Calculated properties

formula & space group & theory & remark & volume [Å³/atom] & observed \\
\hline
B2AlIn5Sb4As4 & Imm2 & r2SCAN & - & 26.5 & - \\
tetragonal V2BiYO8 & I-4m2, no. 119 & revTPSS & - & 14.0 & - \\
orthorhombic ZnCaBaAs2 & Cmc2_1, no. 36 & PET-MAD-S 1.6 (machine-learned potential) & - & 26.6 & - \\
tetragonal CrW2NbN2 & P4mm, no. 99 & r2SCAN & - & 12.0 & - \\
rhombohedral ordered Zr0.75Ti0.25Se2 & R-3m, no. 166 & HSE06+D3 & - & 25.9 & - \\
rhombohedral SnCo7FeTa3 & R3m, no. 160 & PBEsol & - & 12.4 & - \\
tetragonal Hg4CdS2Se3 & I-4m2, no. 119 & SevenNet-l3i5+D3(BJ) (machine-learned potential) & - & 28.0 & - \\
Ca4FeMnNiC5 & Cm & HSE06 & doubtful & 16.9 & - \\
Sc3GaO & Pmmm & HSE06 & - & 16.8 & - \\
orthorhombic NbAgRb2Se4 & Fddd, no. 70 & PBEsol & - & 31.2 & volume = 32.20 Å³/atom (diffraction) \\
triclinic In4Ag4Se5S3 & P1, no. 1 & r2SCAN & - & 26.7 & - \\
tetragonal PtNiNb2Si4 & P-4m2, no. 115 & r2SCAN & - & 14.5 & - \\
trigonal W8TaZr3 & P3m1, no. 156 & r2SCAN & - & 18.2 & - \\
orthorhombic Cu3Pt & Fmmm, no. 69 & HSE06 & - & 12.8 & - \\
tetragonal Zn3Rh4Sb & I4/mmm, no. 139 & r2SCAN+D3(BJ) & - & 13.9 & - \\
LaCoN3 & C2/m & r2SCAN+rVV10 & - & 15.5 & - \\